DFT results

r2SCAN gives orthorhombic SrMgAg(100) (Pnma) (7.7 Å film) a computed VBM–CBM gap of 0.0 eV. GW (G₀W₀@r²SCAN) predicts that a substitutional sulfur impurity at the iodine site (next to 4 K and 2 Na) in orthorhombic K$_3$Na$_2$I$_5$ (Immm) (1 in 15) has a computed E$_{LUMO}$ − E$_{HOMO}$ of 3.088 eV. r2SCAN gives orthorhombic VIr$_5$(100) (Cmmm) (3.8 Å film) a γ$_{surf}$ of 3.3 J/m^2. r2SCAN predicts that a neutral chromium-on-zirconium antisite in monoclinic Zr$_2$Ti$_3$CrN$_6$ (C2/m) (24-atom cell) has a density of electronic states g(E) within roughly 0.4 eV on either side of the Fermi level of 0.402 states/eV per atom, a spin polarization near the Fermi level of -5.31 %, a net spin magnetisation per cell of 5.753 μ_B and a largest single-site spin moment (m$_{max}$) of 2.495 μ_B. HSE06 gives orthorhombic Pd$_4$Pt$_2$Ge$_3$ (Amm2) a computed VBM–CBM gap of 0.0 eV. HSE06 gives tetragonal HfNb$_4$N$_5$(100) (I4/m) (14.1 Å film) a density of electronic states g(E) within roughly 0.2 eV on either side of the Fermi level of 0.216 states/eV per atom. HSE03 gives an ultrathin sheet of monoclinic Zr$_2$NbSe$_6$ (C2/m) (1 layer) a computed VBM–CBM gap of 0.0 eV. HISS gives an ultrathin sheet of rhombohedral ZrS$_2$ (R-3m) (3 layers) a VBM depth below vacuum of 7.5 eV. Experiment gives ZrS2 (P-3m1) an ionisation energy of 6.9 eV (single crystal, (001) face, photoemission threshold). HSE06 predicts that a substitutional tellurium impurity at the bromine site in a sheet of YFBr$_2$ (1 in 18) has a VBM depth below vacuum of 7.1 eV. optB86b-vdW predicts that a substitutional germanium impurity at the aluminum site (site 3 of 4) in rhombohedral CdAl$_4$As$_4$S (R3m) (1 in 16) (remark: doubtful: the moment doesn't fit the electron count, so bands are partly filled on this k-mesh) has a computed width of the largest electronic gap close to E$_F$ of 0.692 eV and a computed E$_{LUMO}$ − E$_{HOMO}$ of 0.000 eV. r²SCAN+SOC predicts that monoclinic Sr$_2$Pt$_2$Sn (C2/c) has a density of electronic states g(E) within roughly 0.2 eV on either side of the Fermi level of 0.472 states/eV per atom. PBEsol predicts that tetragonal Ca$_2$Ir$_2$In (P4/mbm) has a formation enthalpy of -0.3 eV per atom. r2SCAN gives trigonal RhCo$_2$Ni(11-20) (P3m1) (7.7 Å film) (remark: doubtful: it includes the strain energy of another functional's geometry) a γ$_{surf}$ of 2.3 J/m^2. r2SCAN predicts that a substitutional indium impurity at the tin site in orthorhombic Mg$_6$Ag$_5$Sn (Immm) (1 in 4) (remark: doubtful) has a density of electronic states g(E) within roughly 0.4 eV on either side of the Fermi level of 0.252 states/eV per atom. PBEsol predicts that the (010) surface of Sn6SSe5 (C2/m) (12.6 Å film) has a γ$_{surf}$ of 0.3 J/m^2. PBEsol predicts that the neutral yttrium vacancy in orthorhombic SrYCuS$_3$ (Cmcm) (36-atom cell) has a computed width of the largest electronic gap close to E$_F$ of 1.312 eV and a computed E$_{LUMO}$ − E$_{HOMO}$ of 0.000 eV.